Computed values

crystal	space group	method	result	experiment
CaAl₂Si₂	P-3m1, No. 164	r²SCAN	crystal density 2.368 g/cm3; average nearest-neighbor distance ⟨d_NN⟩ 2.612 angstrom; cell length a 4.137 angstrom; lattice constant c 7.108 angstrom; average of the 6 shortest interatomic distances from the Ca site 3.046 angstrom	a = 4.13, c = 7.145 Å (single crystal, single-crystal X-ray diffraction)
Pb₂AsNbO₆	Amm2, No. 38	GGA-PBE	crystal density 6.921 g/cm3; average nearest-neighbor distance ⟨d_NN⟩ 1.946 angstrom; cell length a 8.100 angstrom; unit cell dimension b 5.964 angstrom; lattice constant c 6.737 angstrom; average of the 2 shortest interatomic distances from the As site 1.791 angstrom	-